{"compound": "ordered W0.75Mo0.25Ge0.25Si1.75", "space_group": "Cm", "method": "r²SCAN+rVV10", "N(E) within ~0.4 eV of EF [states/eV per atom]": 0.107}
{"compound": "GeCrTe3", "space_group": "R-3", "system": "atomically thin sheet, 1 layer", "method": "rev-vdW-DF2", "ionization potential [eV]": 5.09}
{"compound": "(110)-oriented zinc-blende CdTe surface", "space_group": "F-43m", "system": "11.7 Å film", "method": "SCAN", "calculated bandgap energy [eV]": 1.50, "observed": "bulk CdTe (F-43m): band gap = 1.45 eV (298 K)"}
{"compound": "ordered In0.5Ga0.5Sb0.25P0.75", "space_group": "Cmm2", "method": "r²SCAN", "electron effective mass m* [m₀]": 0.07}
{"compound": "MgZrRuIn", "space_group": "P4mm", "system": "(110) surface, 6.9 Å film", "method": "GGA-PBEsol", "N(E) within ~0.2 eV of EF [states/eV per atom]": 0.788}
{"compound": "PtCu", "space_group": "C2/m", "method": "GGA-PBEsol", "N(E) within ~0.2 eV of EF [states/eV per atom]": 0.660}
{"compound": "(101)-oriented PdLi2H4 surface", "space_group": "I4/mmm", "system": "3.7 Å film", "method": "GGA-PBE", "surface formation energy [J/m²]": 0.19}
{"compound": "ordered Ta0.5Nb0.5N", "space_group": "P-6m2", "system": "oxygen on the nitrogen site (O(N)), 1 in 18", "method": "GGA-PBEsol", "unit-cell parameter a [angstrom]": 2.950, "cell length c [angstrom]": 5.559, "average distance from the dopant site to its 6 nearest neighbors [angstrom]": 2.234, "atomic volume change ΔΩ/Ω0 [%]": 0.259}
{"compound": "HInO2", "space_group": "Pmn21", "system": "(100) surface, 9.9 Å film", "method": "GGA-PBEsol", "ionization potential [eV]": 6.54}
{"compound": "ordered TiNiSi0.25Ge0.75", "space_group": "Pm", "method": "RPBE", "calculated bandgap energy [eV]": 0.00}
{"compound": "ordered Ga0.125Al0.875", "space_group": "Cmmm", "method": "GGA-PBEsol", "unit-cell parameter a [angstrom]": 8.195, "unit-cell parameter b [angstrom]": 11.27, "cell length c [angstrom]": 2.820}
{"compound": "WRuO5", "space_group": "Amm2", "method": "LDA", "remark": "doubtful: it includes the strain energy of another functional's geometry", "E_form [eV atom⁻¹]": -1.93}
{"compound": "NbMnP", "space_group": "Pnma", "method": "LDA (VWN)", "N(E) within ~0.4 eV of EF [states/eV per atom]": 0.879, "spin polarization near the Fermi level [%]": -30.87, "highest spin moment of any atom [μ_B]": 0.827, "observed": "ordered moment = 1.2 μB (for Mn)"}
{"compound": "Sn4Pd", "space_group": "Ccce", "method": "revPBE", "E_form [eV atom⁻¹]": -0.17, "observed": "formation enthalpy = -135 kJ/mol"}
{"compound": "2H-TaS2", "space_group": "P6_3/mmc", "system": "atomically thin sheet, 4 layers", "method": "LDA", "work function φ [eV]": 6.19, "observed": "TaS2 (P63/mmc): work function = 5.6 eV"}
{"compound": "(11-20)-oriented Al2Ni3Ti surface", "space_group": "P-3m1", "system": "6.1 Å film", "method": "GGA-PBEsol", "work function φ [eV]": 4.64}
{"compound": "(11-20)-oriented ordered AlP0.5As0.5 surface", "space_group": "R3m", "system": "17.7 Å film", "method": "HSE", "calculated bandgap energy [eV]": 1.65}
{"compound": "Ta2SiS2", "space_group": "R-3m", "system": "sheet, 1 layer", "method": "PBE+D3(BJ)", "cleavage energy Ecl [J/m²]": 0.58}
{"compound": "HfSeTe", "space_group": "P3m1", "system": "neutral hafnium vacancy defect (Vac(Hf)), 27-atom cell", "method": "rev-vdW-DF2", "N(E) within ~0.4 eV of EF [states/eV per atom]": 0.341}
{"compound": "ordered Hf0.5Zr0.5GeO4", "space_group": "I-4", "method": "MACE-MPA-0 (machine-learned potential)", "bulk modulus B0 [GPa]": 210}
{"compound": "(10-10)-oriented MoTiN2 surface", "space_group": "P-3m1", "system": "9.8 Å film", "method": "AM05", "remark": "doubtful: it includes the strain energy of another functional's geometry", "surface formation energy [J/m²]": 2.11}
{"compound": "ordered Hf0.75Zr0.25S2", "system": "atomically thin sheet", "method": "rev-vdW-DF2", "ionization potential [eV]": 6.71}
{"compound": "(110)-oriented CoVSi surface", "space_group": "F-43m", "system": "7.7 Å film", "method": "LDA", "remark": "doubtful: it includes the strain energy of another functional's geometry", "surface formation energy [J/m²]": 3.05}
{"compound": "ReMo2TiS8", "space_group": "Pmm2", "system": "neutral titanium antisite on the molybdenum site (Ti(Mo)) (site 1 of 2), 24-atom cell, from the pure elements", "method": "PBE+D3(BJ)", "defect formation enthalpy ΔHf [eV]": -2.25}